modified Tersoff (force field) run on Si (space group Ia-3), +3% uniaxial strain along [001], other dimensions held finished: frequency of the lowest Γ-point optical mode (negative values denote imaginary frequencies) = 115.1 1/cm
r2SCAN run on orthorhombic Ga3BP4 (space group Amm2, No. 38) finished: CBM effective mass = 0.36 m_e
evGW0@r²SCAN run on rhombohedral ordered Mg0.5Cd0.5S (space group R3m, No. 160), +1% axial strain in the [0001] direction finished: calculated min. direct gap = 3.440 eV
rVV10 run on monoclinic Sb2OSe2 (space group C2/m, No. 12) finished: average volume per atom = 25.0 A^3/atom
PBEsol run on CaPbTi2O6 (space group Pmm2) (remark: doubtful: two programs disagree under PBEsol) finished: static relative permittivity = 25.8 [expt.: Ca0.50Pb0.50TiO3 (alloy): static permittivity = 525 (298 K, approximate, ~80 nm thick polycrystalline film)]
AM05 run on A15 Ta3Sb finished: ΔH_f = -0.16 eV per atom
PBEsol run on ilmenite-type magnesium metagermanate, +1.5% isotropic strain within the (10-10) plane finished: average volume per atom = 10.0 A^3/atom [expt.: unstrained MgGeO3 (R-3): volume = 9.67 Å³/atom (diffraction)]
PBEsol run on tetragonal ordered Sc0.25In0.5Al0.25N (space group I-4, No. 82) finished: elastic stiffness constant C13 = 131.5 GPa, elastic stiffness constant C33 = 202.5 GPa, elastic stiffness constant C44 = 84.47 GPa, VRH Poisson's ratio = 0.331, v_L (polycrystal) = 6.533 km/s, S-wave velocity of the polycrystalline material = 3.283 km/s
PBEsol run on rhombohedral magnesium zirconium trioxide (space group R-3c, No. 167) (remark: without LO-TO splitting) finished: top zone-centre optical mode = 745 1/cm
PBEsol run on β-stannous telluride finished: v_L (polycrystal) = 3.673 km/s, S-wave velocity of the polycrystalline material = 2.169 km/s, Debye characteristic temperature from elastic data = 227.5 K [expt.: longitudinal speed of sound = 3250 m/s (ultrasonic pulse echo), transverse speed of sound = 1750 m/s (ultrasonic pulse echo), Debye temperature = 140 K (cubic)]
r2SCAN run on V3Pd (space group Pm-3n), on the lattice of V3Ni finished: average nearest-neighbor distance = 2.389 Å, mean distance between the palladium site and the 12 closest atoms = 2.594 Å
LDA run on rhombohedral CdInSbS (space group R3m, No. 160) finished: average volume per atom = 29.1 A^3/atom